Simulation summary

Compound	Symmetry	Case	measured	Functional	Remark	Result
monoclinic bismuth selenide (Bi2Se3)	P2_1/m, no. 11	-	Bi2Se3 (R-3m): volume 28.38 Å³/atom (diffraction)	r²SCAN+D4	-	mean atomic volume 31 A^3/atom
Fr3NaBrCl3	Amm2	-	-	GGA-PBEsol	-	lowest optical-branch frequency at the BZ center (negative for an imaginary mode) -41.80 cm-1; ε∞ (isotropic average) 2.707; absorption edge at α = 10 μm⁻¹ 5.042 eV; power reflection coefficient at 589 nm 7.723 %; 589 nm refractive index 1.770; extinction coefficient k at 589 nm 0.000
MoRuIrO6	P-3m1	at 2 GPa	-	r²SCAN	-	magnetization M 0.2 μ_B/atom
C2H6Mg	P21/c	-	-	rVV10	-	E_f -0.2 eV atom⁻¹
trigonal RhC6N6H3	P-31m, no. 162	(0001) in-plane biaxial strain of -2.4%	-	GGA-PBEsol	doubtful	hole effective mass (harmonic mean over directions) 2.691 mₑ
cubic ZrFe2Ge	Fm-3m, no. 225	-	-	r²SCAN	-	bulk modulus B 206 GPa
tetragonal Sn3Ge3Se5Te	P4mm, no. 99	(001) in-plane biaxial strain of -1.6%	-	HSE	-	theoretical direct gap Eg,dir 0.441 eV; strain energy per atom 5.978 meV/atom; mean biaxial stress (tension positive) -2.543 GPa
rhombohedral LiCa2AgCl6	R3, no. 146	pressure: 0.5 GPa	-	GGA-PBEsol	doubtful	hole effective mass (harmonic mean over directions) 3.456 mₑ